trigonal ordered MoS0.5SeTe0.5 in P3m1, -1.6% biaxial strain parallel to (0001) | PBE+D3(BJ) | volume per atom: 19.6 Å^3/atom
rhombohedral ScSb3Se2Te4 in R3m | PBE+D3(BJ) | volume per atom: 29.1 Å^3/atom
Ni2Si in I4/mmm | DFT (PBEsol) | volume per atom: 12.1 Å^3/atom [measured: Ni2Si (P63/mmc): volume 10.22 Å³/atom (diffraction)]
monoclinic CrPd3Co2O6 in C2/m, -0.75% biaxial strain parallel to (001) | DFT (PBEsol) | volume per atom: 10.2 Å^3/atom
cubic NbMoCo4 in F-43m | DFT (PBEsol) | volume per atom: 11.9 Å^3/atom
EuAl2Si2 in P-3m1 | PET-OMat-S (machine-learned potential) | volume per atom: 21.5 Å^3/atom [measured: volume 21.98 Å³/atom (293 K, diffraction)]
ZnTe in F-43m | DFT (PBEsol) | volume per atom: 28.0 Å^3/atom [measured: volume 28.22 Å³/atom (diffraction)]
tetragonal ordered Hf0.5Ti0.5O2 in I41md, +1.5% biaxial strain parallel to (001) | DFT-LDA | volume per atom: 11.3 Å^3/atom
HfTiN2 in P-6m2, -1% uniaxial strain along [1-100] | CHGNet 0.3.0 (machine-learned potential) | volume per atom: 10.7 Å^3/atom
orthorhombic HfSnO4 in Pmma | DFT (PBEsol) | volume per atom: 20.3 Å^3/atom
tetragonal SrBiNO2 in I4/mcm, P = 5 GPa | DFT (PBEsol) | volume per atom: 14.2 Å^3/atom
tetragonal EuCo2C2 in I4/mcm | PBE+U | volume per atom: 15.6 Å^3/atom